Compound & Space group & System & Method & Remark & V/N [A^3/atom] & measured \\
\hline
Hf3GaC & Cmcm & - & DFT-r2SCAN & - & 16.9 & - \\
Na₂LaInSe₄ & P2/m & - & DFT-PBEsol & - & 25.9 & - \\
CoAu₃ & Pm3̄m & - & DFT-r2SCAN & not the ground state & 16.4 & - \\
Fe₁₄CoNi & I4/mmm & biaxially strained by -1% in the (001) plane & MEAM (force field) & - & 11.6 & - \\
PtAuAs₂ & P3̄m1 & - & DFT (LDA) & - & 18.8 & - \\
ordered W₀.₅Mo₀.₅ & Fd3̄m & - & OFR2 & - & 15.6 & - \\
Ta7Ni & I4/mmm & - & DFT-PBEsol & - & 16.8 & - \\
IrPtAg2Al4 & P4mm & -1.5% uniaxial strain along [100] & DFT-HSE06 & - & 15.1 & - \\
Zr₃Ta₅N₈ & Amm2 & - & DFT-PBEsol & - & 10.9 & - \\
Cd2SeTe & P3m1 & - & DFT-PBEsol & - & 31.1 & - \\
CsPtF₆ & R3̄m & - & DFT-r2SCAN & - & 18.1 & - \\
Hf₉Ni₁₁ & I4/m & - & DFT-r2SCAN & - & 15.4 & - \\
4H-Ge & P63/mmc & +3% uniaxial strain along [0001] & LAK & - & 24.9 & unstrained Ge (Fd-3m): volume 22.64 Å³/atom (298 K, diffraction) \\
Ta₇W & Cmmm & [100] axis strained uniaxially by +1% & EAM (force field) & - & 17.7 & - \\
Ba₂AgMg₄Al₃ & P4̄m2 & - & DFT-PBEsol & - & 26.7 & - \\
CaNaAuGeS₄ & C2 & biaxially strained by -4.5% in the (010) plane & DFT-HSE06 & - & 22.6 & - \\